Zn3Ru6VNb2 (Immm)
functional: PET-OMAD-S (machine-learned potential)
bulk elastic modulus: 226 GPa

Mn2Ge (P63/mmc), (10-10) surface, 7.1 Å film
functional: HISS
N(E) within ~0.2 eV of EF: 0.247 states/eV per atom
spin polarization near EF: -11.99 %
maximum atom-resolved spin moment: 4.278 μ_B

Na3LiPo4Se4S4 (C222)
functional: PET-MAD-S 1.6 (machine-learned potential)
formation energy: -0.6 eV atom⁻¹

LaPdMnGe2 (I-4m2), (100) surface, 8.5 Å film
functional: DFT (r2SCAN)
N(E) within ~0.2 eV of EF: 0.467 states/eV per atom
spin polarization near EF: 40.59 %
maximum atom-resolved spin moment: 3.906 μ_B

Sr2HfPbO6 (P21/c), (010) surface, 8.8 Å film
functional: DFT (r2SCAN)
electron affinity: 4.4 eV

digallium pentatelluride (Ga2Te5) (Cmc2_1), nanosheet, 2 monolayers
functional: HISS
theoretical bandgap energy: 1.5 eV
measured: Ga2Te5 (I4/m): smallest direct gap 1.36 eV (film, optical absorption corrected for scattering)

Ga3AlP2As2 (Pm), neutral Ga vacancy (site 1 of 3), 32-atom cell
functional: DFT (LDA)
remark: doubtful: the moment doesn't fit the electron count, so bands are partly filled on this k-mesh
total spin moment ms of the cell: 1.796 μ_B
maximum atom-resolved spin moment: 0.133 μ_B

CuNi (Pnma), (100) surface plane, t_film = 10.5 Å
functional: vdW-DF2
workfunction: 5.2 eV

Sr2ZnS3 (Pnma), As substituting for S (site 2 of 3), 1 in 24
functional: SevenNet-l3i5 (machine-learned potential)
substitution energy: 2.4 eV

wurtzite gallium arsenide, antimony replacing arsenic, 1-in-24 replacement
functional: HSE12
theoretical width of the largest electronic gap close to EF: 1.654 eV
theoretical electronic gap between occupied and empty levels: 1.654 eV
measured: undoped GaAs (zincblende, F-43m): band gap 1.4 eV

AlLa2Si (Amm2), (010) surface plane, t_film = 4.5 Å
functional: DFT (r2SCAN)
remark: doubtful
N(E) within ~0.2 eV of EF: 1.119 states/eV per atom

VTa4HfC4 (P2/m), nitrogen replacing carbon (next to 2 Hf, 3 Ta and 1 V), 1-in-16 replacement
functional: r2SCAN+D3(BJ)-ATM
substitution energy: -1.2 eV

cristobalite-type PNO (I2_12_12_1), neutral phosphorus vacancy, 48-site supercell, all Δμ = 0 relative to the elemental phases
functional: r2SCAN+rVV10
energy of formation: 9.1 eV

Mo2NbTa4C7 (Cm), chromium replacing molybdenum (site 1 of 2), 1-in-6 replacement
functional: HISS
N(E) within ~0.4 eV of EF: 0.220 states/eV per atom
spin polarization near EF: -10.26 %
total spin moment ms of the cell: 4.489 μ_B
maximum atom-resolved spin moment: 2.630 μ_B

HgCd4SeTe4 (Imm2)
functional: Stillinger-Weber (force field)
lowest zone-center optical phonon frequency (negative if imaginary): 42.72 cm^-1

Pt2HfS3Se3 (Cm), nanosheet, 2 monolayers
functional: vdW-DF-C09
remark: doubtful
electron affinity: 5.1 eV

Hf2NbC3 (P-3m1), Ta substituting for Hf, 1 in 8
functional: HSE12s
N(E) within ~0.4 eV of EF: 0.200 states/eV per atom

vanadium tetraphosphide (VP4) (C2/m), (001) surface plane, t_film = 19.5 Å
functional: r2SCAN-L
remark: doubtful: it includes the strain energy of another functional's geometry
specific surface energy: 1.3 J/m²

inverse trirutile WCr2O6 (P4_2/mnm), (100) surface plane, t_film = 6.8 Å
functional: DFT-PBEsol
remark: not the ground state
N(E) within ~0.2 eV of EF: 0.369 states/eV per atom
spin polarization near EF: 70.56 %
maximum atom-resolved spin moment: 2.446 μ_B

Y4SiPTe2 (P2/m), neutral phosphorus-on-silicon antisite defect, 32-atom simulation cell
functional: HISS
N(E) within ~0.4 eV of EF: 0.264 states/eV per atom

Al3GaAsPSb2 (Cm)
functional: DFT (LDA)
hole effective mass (harmonic mean over directions): 0.180 m₀
VRH shear modulus G: 38.47 GPa
polycrystalline Young's modulus (Hill): 96.72 GPa
max. Γ phonon freq. (computed cell): 415.7 cm^-1
νH: 0.257
empirically estimated Vickers hardness: 5.810 GPa

H4CdCN2OCl2 (P-1), phosphorus replacing oxygen, 1-in-4 replacement
functional: rVV10
total spin moment ms of the cell: 1 μ_B
maximum atom-resolved spin moment: 0.257 μ_B

Cs3ClBr2 (P-3m1), (10-10) surface, 13.0 Å film
functional: HISS
ionization energy: 6.0 eV

CaScTaIr2 (I-4m2)
functional: optB88-vdW
N(E) within ~0.2 eV of EF: 0.712 states/eV per atom